In2O (space group Pn-3m) / WC / volume 21.6 Å³/atom
TaW2MoN4 (space group P3m1), +1.2% biaxial strain in the (0001) plane / PBEsol / lattice constant a 3.004 Å / lattice constant c 12.35 Å / density 12.05 g/cm³ / mean distance to the nearest neighbour 1.970 Å / shortest distance from W to its first shell of neighbours 1.952 Å / longest distance from W to its first shell of neighbours 2.087 Å
hexagonal close-packed Ir, under 5 GPa pressure / TPSS / density of states within about 0.2 eV of the Fermi level 1.158 states/eV per atom
HfZrSe4 (space group P-3m1), +2.25% biaxial strain in (0001), no Poisson relaxation / HSE06@PBE / calculated smallest direct gap 1.910 eV
HfTi2SiO8 (space group C2/m), +2% (001) biaxial strain / PBE / longest distance from Si to its first shell of neighbours 1.925 Å / strain normal to the (001) plane -2.133 %
W5Ni (space group Cmmm), under 7.5 GPa pressure / EAM (force field) / volume 15.0 Å³/atom
Ni2Ge (space group P63/mmc) / revTPSS (remark: doubtful: it includes the strain energy of another functional's geometry) / formation energy -0.37 eV/atom [measured: Ni2Ge (Pnma): formation enthalpy = -110.1 kJ/mol]
VMoN2 (space group P-6m2) / PET-OMat-S (machine-learned potential) / formation energy -0.85 eV/atom
KNbO3 (space group Pm-3m) / PBE (remark: doubtful: it includes the strain energy of another functional's geometry) / formation energy -2.50 eV/atom [measured: KNbO3 (orthorhombic perovskite, Amm2): formation enthalpy = -1336 kJ/mol (powder, 298 K, oxide melt solution calorimetry with thermochemical cycle)]
Pt2GeSi (space group Pmn21), +1% (010) biaxial strain / PBE (remark: doubtful: it includes the strain energy of another functional's geometry) / energy relative to the unstrained cell -2.662 meV/atom
CrNbS4 (space group P-6m2), +2.4% biaxial strain in the (0001) plane / rVV10 (remark: doubtful) / calculated band gap 0.00 eV
rock-salt PbS (space group Fm-3m), at 4 GPa / WC / longitudinal speed of sound in a polycrystal 4.012 km/s / transverse speed of sound in a polycrystal 2.167 km/s / elastic Debye temperature 247.9 K [measured: PbS (Fm-3m) at ambient pressure: transverse speed of sound = 1900 m/s (300 K, ultrasonic pulse-echo), Debye temperature = 229 K (from elastic constants); PbS (NaCl type, Fm-3m) at ambient pressure: longitudinal speed of sound = 3460 m/s]